Calculated properties

crystal, symmetry, system, method, result, measured
BaCuP, P63/mmc, -, r2SCAN meta-GGA, incompressibility 64 GPa, -
ZrZn3, P63/mmc, -, r2SCAN meta-GGA, cell volume per atom 16.0 Å3/atom, -
Bi9O8Cl11, P-1, no spin, r2SCAN+rVV10, shear modulus 19 GPa; Young's modulus of elasticity 48.4 GPa, -
CmTiTa₃C₅, R3m, -, r2SCAN meta-GGA, E_form -0.68 eV/atom, -
claudetite II (As2O3), P21/c, -, r2SCAN+D4, D_calc 3.92 g/cm³; energy relative to competing phases 18 meV per atom, density 4020 kg/m³ (monoclinic (claudetite II))
Al₄HfSc, F-43m, -, r2SCAN meta-GGA, E_form -0.52 eV/atom, -
CoS, F-43m, -, r2SCAN+rVV10, maximum magnetic moment on an individual atom 2.11 μB; net magnetization 0.00 T; energy gain of the FM state over the most stable alternative spin configuration -203.8 meV per magnetic atom, -
Na6VH8, Fm-3m, -, r2SCAN meta-GGA, D_calc 1.62 g/cm³; energy relative to competing phases -4 meV per atom; cohesion energy 2.28 eV/atom, -
Re₃O₈, Cmmm, -, DFT (PBE), D_calc 7.94 g/cm³; energy relative to competing phases 79 meV per atom; cohesion energy 5.95 eV/atom; electronic DOS g(E_F) 0.37 per eV per atom, -
SnGaMn₆, P-6m2, -, r2SCAN meta-GGA, E_form -0.08 eV/atom, -
In₈Ir₃, Pm-3m, -, DFT (PBE), cell volume per atom 23.5 Å3/atom, -
NaAg(CN)2, C2/c, -, r2SCAN meta-GGA, cell volume per atom 17.1 Å3/atom, volume 17.61 Å³/atom (diffraction)